F$_{4}$OSi$_{2}$Te (Cmcm); HSE06; theoretical smallest direct gap: 4.40 eV
Ca2Ru2O7 (Fd-3m); HSE06; theoretical smallest direct gap: 0.85 eV
Al$_{2}$Ga$_{3}$La$_{3}$O$_{12}$ (Ia$\bar{3}$d); HSE06; theoretical smallest direct gap: 5.02 eV; theoretical band gap with SOC: 5.02 eV
Cu2BeGeSe4 (I-42m); HSE06; theoretical smallest direct gap: 0.88 eV; density ρ: 5.33 g/cm³; E$_{hull}$ (compound itself excluded from the hull): 24 meV per atom
BaMgGeO4 (P63); HSE06; theoretical smallest direct gap: 5.46 eV
Cu$_{2}$O$_{2}$Pb (C2/c); HSE06; theoretical smallest direct gap: 1.70 eV; theoretical band gap with SOC: 1.46 eV [expt.: band gap 1.7 eV (powder, optical measurement)]
Ga$_{6}$Sb$_{3}$Se$_{6}$Y (P6$_{3}$mc); HSE06; theoretical smallest direct gap: 1.61 eV
AlBa$_{3}$N$_{3}$ (P2$_{1}$/c); r2SCANh; theoretical smallest direct gap: 2.22 eV; theoretical band gap with SOC: 2.13 eV; density ρ: 5.83 g/cm³; E$_{hull}$ (compound itself excluded from the hull): 61 meV per atom